When the (100) facet of CaCu2GeS4 in I-42m (8.7 Å thick layer) is calculated with DFT-HSE06, the surface energy per unit area is 0.67 J/m².
When Ni5GeAs2 in Immm is calculated with r²SCAN+rVV10, the density of electronic states g(E) within roughly 0.2 eV on either side of the Fermi level is 0.633 states/eV per atom.
When a neutral oxygen monovacancy (site 3 of 4) in MgCrP2O7 in C2 (33-atom supercell, elemental reference states) is calculated with r²SCAN+rVV10, the E_form is 4.65 eV.
When SnHg3Se4 in I-42m is calculated with DFT-PBEsol, the atomic volume is 30.7 Å³ per atom.
We ran DFT-r2SCAN on SrMgAu in Pnma and found that its density of electronic states g(E) within roughly 0.4 eV on either side of the Fermi level is 0.513 states/eV per atom.
We ran PET-OMat-S (machine-learned potential) on Zr6FeSn2 in P-62m and found that its atomic volume is 21.5 Å³ per atom.
We ran AM05 on the (010) surface of MgCdHg3Te5 in Imm2 (9.2 Å film) and found that its calculated energy gap is 1.23 eV.
We ran DFT-r2SCAN on La2IrGe3 in P6/mmm and found that its a is 8.548 angstrom and its lattice constant c is 4.354 angstrom.
When vanadium-site hafnium (8-fold site) in V3Ru5 in Pbam (substituted fraction x = 1/12) is calculated with r²SCAN+rVV10, the density of electronic states g(E) within roughly 0.4 eV on either side of the Fermi level is 0.549 states/eV per atom.
When BeCdSnPbAs4 in I-4 is calculated with SOGGA11-X, the calculated energy gap is 1.45 eV.
Measurements on NdCo2P2 (I4/mmm) find an ordered moment of 2.78 μB (for Nd, 2 K, neutron powder diffraction). We ran DFT-HSE06 on NdCo2P2 in I4/mmm and found that its density of electronic states g(E) within roughly 0.2 eV on either side of the Fermi level is 0.259 states/eV per atom, its spin polarisation near the Fermi level is -5.10 % and its maximum local spin moment is 2.982 Bohr magnetons.
When the (110) facet of Mg2Hf2Ti in I4/mmm (6.4 Å thick layer) is calculated with DFT-HSE06, the E_vac − E_F is 3.74 eV.